Simulation summary

1. Pb2S3SeSn2 (Pm): PBEsol volume 25.3 Å³ per atom
2. Au3Mg2W (P4/mmm): MACE-MPA-0 (machine-learned potential) volume 17.1 Å³ per atom
3. S7Se3Sn3Ti2 (P3m1), +0.75% uniaxial strain along [11-20]: HSE06+D3(BJ) (remark: doubtful) volume 21.3 Å³ per atom
4. half-Heusler CuMgSn: LDA volume 18.7 Å³ per atom [measured: volume = 20.09 Å³/atom (diffraction)]
5. F2Lu2OSe (R-3m): r2SCAN volume 14.7 Å³ per atom
6. MoNbTaW (I4/mmm): PBEsol volume 16.4 Å³ per atom
7. Sn3Pt2S8Se2 (P3m1), -1.5% uniaxial strain along [11-20]: r2SCAN+rVV10+SOC volume 21.8 Å³ per atom
8. AuGaIn2 (R3m): r2SCAN+SOC volume 23.3 Å³ per atom
9. In2O3 (Pbcn), -1.5% uniaxial strain along [010]: r2SCAN+D4 volume 12.2 Å³ per atom [measured: unstrained In2O3 (R-3c): volume = 12.61 Å³/atom (diffraction)]
10. molybdenum monoarsenide (P-6m2): PET-OMAD-S (machine-learned potential) volume 15.7 Å³ per atom
11. fluorite calcium difluoride: LDA volume 12.6 Å³ per atom [measured: volume = 13.58 Å³/atom (diffraction)]
12. AlCuIrPt (Pmmm): HSE06 volume 13.4 Å³ per atom
13. Al2Cu2HfZn2Zr (P-4m2): PBEsol volume 15.2 Å³ per atom
14. CaGeLa2N (P4/mmm): HSE06 volume 24.3 Å³ per atom
15. CrB-type YGe (Cmcm): r2SCAN+D3(BJ)+SOC volume 22.4 Å³ per atom
16. Ca4S7SeSi2 (Pm): r2SCAN volume 23.2 Å³ per atom